Formula	Symmetry	Case	Functional	Remark	Result	lab value
Sn2AsP	P4/mmm	-	PBE	doubtful: it includes the strain energy of another functional's geometry	mixing energy relative to SnP and SnAs in the Fm-3m structure 14.39 meV per atom	-
SnGeS3Se	#1	As at the S position (site 1 of 3), 1 out of 18	PBEsol	-	calculated HOMO-LUMO energy gap ΔE_HL 0.340 eV	-
TiOF	#166	(0001) slab, 5.8 Å thick layer	PBE	-	electronic density of states near the Fermi level (within about 0.2 eV) 0.689 states/eV per atom; spin polarisation near the Fermi level 99.85 %; maximum local spin moment 1.097 Bohr magnetons	-
In2GaTe3	#71	(1 0 0) slab, 6.5 Å thick layer	PBE	-	electronic density of states near the Fermi level (within about 0.2 eV) 0.539 states/eV per atom	-
BN	#187	2D form, 3-layer slab	HSE06@PBE	-	calculated smallest direct gap 5.933 eV	BN (hexagonal layered, P63/mmc): smallest direct gap = 6.36 eV (film, 300 K, photocurrent excitation spectroscopy)
DyCoSi	Pnma	-	PBE	-	net magnetic moment μ 1.6 Bohr magnetons per atom	-
Ta5NbO15	P1	-	PBEsol	-	formation energy per atom -2.8 eV atom⁻¹	-
1T-SnSe2	P-3m1	sheet, 2 layers	RPBE+D3	-	EA 5.3 eV	SnSe2 (P-3m1): electron affinity = 5.18 eV (n-type)
MgCd2ZnO4	#156	-	MACE-MPA-0 (machine-learned potential)	-	bulk modulus B_0 97 GPa	-
Cd2SSe	#166	neutral Cd self-interstitial, 28-atom supercell	PBEsol	-	electronic density of states near the Fermi level (within about 0.4 eV) 0.104 states/eV per atom	-
211 MAX phase V2AlC	-	B at the C position, 1 out of 8	r2SCAN	-	lattice parameter a 2.891 Å; lattice parameter c 13.14 Å; mean distance between the dopant and its 6 nearest neighbours 2.046 Å; lattice volume change on a per-atom basis 0.584 %	-
Sr2FeO3Cl	#129	N at the O position (next to 2 Fe), doped with 16.7% nitrogen	PBEsol	-	lattice parameter c 14.44 Å; mean distance between the dopant and its 2 nearest neighbours 1.918 Å; lattice volume change on a per-atom basis -0.534 %	-